Computed values

MACE-MPA-0 (machine-learned potential) gives C1 Si1 Sn1 Ta1 (space group P3m1) a mean atomic volume of 17 Å^3/atom.

SevenNet-l3i5 (machine-learned potential) predicts that HAlO2 (space group Pa-3) (+2.4% uniaxial strain along [001]) has a mean atomic volume of 7 Å^3/atom. Measurements on unstrained HAlO2 (Pnma) find a volume of 7.37 Å³/atom (diffraction).

PET-OMat-S (machine-learned potential) predicts that lanthanum lutetium oxide (space group P3m1) (uniaxial [11-20] strain of -0.75%) has a mean atomic volume of 15 Å^3/atom.

PBEsol gives YAlSi (space group Cmcm) a mean atomic volume of 19 Å^3/atom. In experiments on it, the volume is 19.57 Å³/atom (diffraction).

PBEsol gives Ge1 S4 Sn1 (space group I-4) a mean atomic volume of 25 Å^3/atom.

PBEsol predicts that Ba1 O2 P1 Sb1 (space group P4/mmm) has a mean atomic volume of 18 Å^3/atom.

PBEsol gives Cd2 Ge1 N4 Si1 (space group P2$_1$) a mean atomic volume of 12 Å^3/atom.

PBEsol gives lanthanum gallium oxide (space group Imma) a mean atomic volume of 12 Å^3/atom. Experimentally, LaGaO3 (Pnma) has a volume of 11.74 Å³/atom (diffraction).

PBE gives zirconium tungsten nitride (ZrWN$_2$) (space group P-6m2) a mean atomic volume of 11 Å^3/atom.

SevenNet-0 (machine-learned potential) gives Ba4ScSbTa2O12 (space group P4/mmm) (+2% uniaxial strain along [110]) a mean atomic volume of 15 Å^3/atom.

SevenNet-l3i5 (machine-learned potential) predicts that As2 In3 Sb1 (space group I-4m2) has a mean atomic volume of 32 Å^3/atom.

LDA gives h-BN (space group P63/mmc) (-1.6% uniaxial strain along [11-20]) a mean atomic volume of 9 Å^3/atom. When unstrained BN (P63/mmc) is measured, the volume is 9.04 Å³/atom (diffraction).